r²SCAN run on Hf2Sn in I4/mmm finished: intrinsic resistivity at 300 K = 37.2 uOhm cm
HSE06+D3(BJ) run on WHfS4 in P-6m2 finished: calculated band gap = 0.00 eV
r2SCAN+D3(BJ)-ATM run on double perovskite K2LiAlH6, (001)-plane biaxial strain: -0.8% finished: wavenumber of the lowest-lying optical phonon at the Brillouin zone centre (negative if imaginary) = 159.7 1/cm, average high-frequency dielectric constant = 3.293, orientationally averaged refractive index in the long-wavelength limit = 1.815, Δn (ne − no) = 0.007
LDA run on TiAl3 in Pmmm finished: wavenumber of the lowest-lying optical phonon at the Brillouin zone centre (negative if imaginary) = 104.1 1/cm
r²SCAN run on CoPdCu2N in P4/mmm, -4.5% (001) biaxial strain, out-of-plane dimension fixed (remark: doubtful: the cells may be in different spin or electronic states, so their differences needn't come from the stated change) finished: E_strained − E_unstrained = 57.18 meV/atom
HSE12s run on SiP in R3m, at p = 4 GPa (remark: doubtful: so small a gap may close between the k-points) finished: calculated band gap = 0.02 eV; vs lab value: SiP (Cmc21) at ambient pressure: band gap 1.71 eV
HSE06 run on PdNiIn3 in P3m1 (remark: doubtful: it includes the strain energy of another functional's geometry) finished: formation enthalpy = -0.44 eV/atom
HSE06 run on Ni2Ga2Si in P-3m1 finished: electronic density of states near the Fermi level (within about 0.2 eV) = 0.183 states/eV per atom
HSE06 run on NaLiCu2Br4 in I222 finished: mean atomic volume = 28.6 Å³/atom
r²SCAN run on SrO in P4_2/mnm, using the BaO cell parameters finished: wavenumber of the lowest-lying optical phonon at the Brillouin zone centre (negative if imaginary) = 65.34 1/cm
HSE06 run on ordered Hg0.2Zn0.8S in I-4, (001)-plane biaxial strain: +1.6% finished: calculated band gap = 2.46 eV
rVV10 run on Pb3SnS4 in Amm2, +1.6% biaxial strain in the (001) plane finished: mean atomic volume = 27.2 Å³/atom
SCAN run on FePt2Ni in P4/mmm finished: electronic density of states near the Fermi level (within about 0.2 eV) = 0.602 states/eV per atom, Fermi velocity averaged over the Fermi surface = 4.242 10⁵ m/s, spin polarisation near the Fermi level = -49.06 %, largest local spin magnetic moment μ_spin = 3.472 μB
PET-OMat-S (machine-learned potential) run on Ti2VC2 in R-3m finished: mean atomic volume = 11.5 Å³/atom
N12 run on ZnS in I4/m (remark: doubtful: it includes the strain energy of another functional's geometry) finished: formation enthalpy = -0.65 eV/atom; vs lab value: ZnS (F-43m): formation enthalpy -205.98 kJ/mol, or -1.0674 eV/atom (298 K, more stable of two crystalline forms)
mBEEF run on KScCdF6 in P312 finished: electron effective mass = 0.73 m_0